DFT results

Formula & Symmetry & Case & Theory & Remark & Result & measured \\
\hline
La$_{4}$Bi$_{3}$Te & P2/c & -1% biaxial strain in the (100) plane & HISS & - & near-Fermi-level density of states (DOS, window half-width ≈ 0.4 eV) 0.262 states/eV per atom; total energy per atom referenced to zero strain 1.933 meV/atom; mean in-plane normal stress in the tension-positive convention -0.869 GPa & - \\
Sn2PtS4Se2 & C2/m & - & HSE06+D3(BJ) & doubtful & hole conductivity effective mass (directional harmonic mean) 0.448 mₑ & - \\
GdPtAl$_{4}$Ge$_{2}$ & R-3m & - & SevenNet-l3i5 (machine-learned potential) & - & volume 19.9 Å³ per atom & - \\
Fe$_{4}$IrCd$_{5}$ & P4/mmm & - & PBEsol & - & near-Fermi-level density of states (DOS, window half-width ≈ 0.2 eV) 0.809 states/eV per atom; electron spin polarization in an energy window around E$_{F}$ -59.03 %; largest atomic spin magnetic moment 2.553 μB & - \\
Nb2CrMn3Ir6 & C2/m & - & PET-OMat-S (machine-learned potential) & - & bulk modulus 190 GPa & - \\
HfNi$_{2}$Si$_{2}$ & I4/mmm & +1.5% uniaxial strain along [100], other dimensions held & r2SCAN & - & calculated electronic band gap 0.00 eV & - \\
Cu$_{3}$NbSe$_{4}$ & I-42m & - & HSE06 & - & calculated minimum direct energy gap 1.249 eV & Cu3NbSe4 (P-43m): smallest direct gap = 2.45 eV (powder, optical absorption) \\
1T-TaS$_{2}$ & P-3m1 & -2.25% uniaxial strain along [11-20], other dimensions held & r²SCAN+D3(BJ) & - & average nearest-neighbor distance 2.454 Å; shortest center-to-vertex distance in the S coordination polyhedron 2.454 Å; longest S bond length in the first coordination shell 2.464 Å & - \\
BaLuP$_{2}$O$_{8}$ & P-3m1 & - & HSE12s+SOC & - & calculated electronic band gap 0.00 eV & - \\
Nb2Co3Ag2 & R3m & - & PBEsol & - & near-Fermi-level density of states (DOS, window half-width ≈ 0.2 eV) 1.131 states/eV per atom; electron spin polarization in an energy window around E$_{F}$ -32.67 %; largest atomic spin magnetic moment 1.794 μB & - \\
Zr$_{2}$Zn$_{3}$Al$_{3}$ & Pmmm & +0.75% biaxial strain in the (100) plane & r2SCAN & - & near-Fermi-level density of states (DOS, window half-width ≈ 0.2 eV) 0.283 states/eV per atom; total energy per atom referenced to zero strain 1.247 meV/atom; mean in-plane normal stress in the tension-positive convention 1.700 GPa & - \\
Ti3Ru2Ir & I4/mmm & +1.2% biaxial strain in the (001) plane & PBEsol & - & volume 14.4 Å³ per atom & - \\
tetragonal CoK2RbF5 & P4/mbm & - & PBE+U & - & calculated E$_{g}$ sampled on the k-grid (possibly larger than the full-zone gap, set to 0 when less than 0.1 eV) 3.09 eV & - \\
C$_{8}$H$_{8}$OS$_{2}$ & P-1 & +1.5% biaxial strain in the (001) plane, other dimensions held & r²SCAN+D3(BJ) & - & conduction-band effective mass 4.97 mₑ & - \\
C$_{8}$H$_{10}$ & Pbca & -4.5% biaxial strain in the (100) plane & r²SCAN+D3(BJ) & - & calculated minimum direct energy gap 5.939 eV & - \\
Fe$_{2}$PtAl$_{3}$ & P4/mmm & +2% uniaxial strain along [100], other dimensions held & LDA & doubtful: the result may owe much to the strain of another method's geometry & net magnetization 0.11 μ_B/atom & - \\
MgSc$_{2}$O$_{4}$ & Cmce & on the lattice of MgLu2O4 & PBEsol & doubtful & hole conductivity effective mass (directional harmonic mean) 1.144 mₑ & - \\
MnAg$_{3}$ & P4/mmm & - & PET-OMat-S (machine-learned potential) & - & arithmetic mean of the Voigt and Reuss shear moduli 28.04 GPa; modulus of elasticity (Hill average) 75.95 GPa; Poisson's ratio (Voigt–Reuss–Hill average) 0.354; polycrystalline longitudinal sound velocity 3.706 km s⁻¹; polycrystalline shear wave velocity 1.760 km s⁻¹; Θ$_{D}$ (elastic) 227.7 K & - \\
CaTiIrAl & P4/nmm & - & RPA@r²SCAN & - & energy relative to the F-43m ordering 99.19 meV/atom & - \\
Ba$_{2}$HfZrF$_{12}$ & C222 & - & PBEsol & - & heat of formation -3.86 eV atom⁻¹ & - \\
Ac$_{2}$NOCl & P3m1 & - & SevenNet-l3i5 (machine-learned potential) & - & wavenumber of the lowest-lying optical phonon at the Brillouin zone centre (negative if imaginary) 66.88 cm-1 & - \\
InSeBr & P3m1 & - & HSEsol & - & conduction-band effective mass 0.20 mₑ & - \\
VSn$_{3}$S$_{2}$Se$_{6}$ & P2/m & - & rMGGAC & doubtful: the run may have ended in a false, metastable or unconverged electronic or spin state & net magnetization 0.10 μ_B/atom & - \\
Sr$_{6}$N$_{2}$BiSb & Fm-3m & - & r2SCAN & - & hole conductivity effective mass (directional harmonic mean) 0.238 mₑ & - \\
Ga$_{4}$Al$_{4}$Se$_{7}$S & P3m1 & at 1.5 GPa & HSE06+D3 & - & cell parameter a 3.694 Å; lattice constant c 31.70 Å; crystal density 4.308 g cm⁻³; average nearest-neighbor distance 2.419 Å; shortest center-to-vertex distance in the Se coordination polyhedron 2.420 Å; longest Se bond length in the first coordination shell 2.439 Å & - \\
Ag$_{2}$NiAu & P4/mmm & - & HSE06 & - & volume 15.8 Å³ per atom & - \\
Cd$_{2}$SnSiAs$_{4}$ & Aem2 & - & PET-OMAD-S (machine-learned potential) & - & volume 25.9 Å³ per atom & - \\
PtPd$_{2}$Al & P4/mmm & - & PBEsol & - & near-Fermi-level density of states (DOS, window half-width ≈ 0.2 eV) 0.788 states/eV per atom; average Fermi velocity 3.659 10⁵ m/s; arithmetic mean of the Voigt and Reuss shear moduli 76.41 GPa; modulus of elasticity (Hill average) 204.6 GPa; elastic constant C$_{11}$ 271.6 GPa; elastic constant C$_{12}$ 181.0 GPa & - \\
Mg$_{2}$Si$_{3}$ & Pnnm & - & HSEsol & - & calculated electronic band gap 0.00 eV & - \\
Pb$_{2}$HgS$_{2}$Cl$_{2}$ & C2/m & +1% biaxial strain in the (001) plane & SevenNet-l3i5 (machine-learned potential) & - & volume 32.9 Å³ per atom & - \\
HfTi$_{2}$S$_{2}$Se$_{4}$ & P3m1 & - & r²SCAN+D3(BJ) & - & volume 22.0 Å³ per atom & - \\
InGaSTe & Ima2 & at 4.5 GPa & HSE06 & - & calculated electronic band gap 0.29 eV & - \\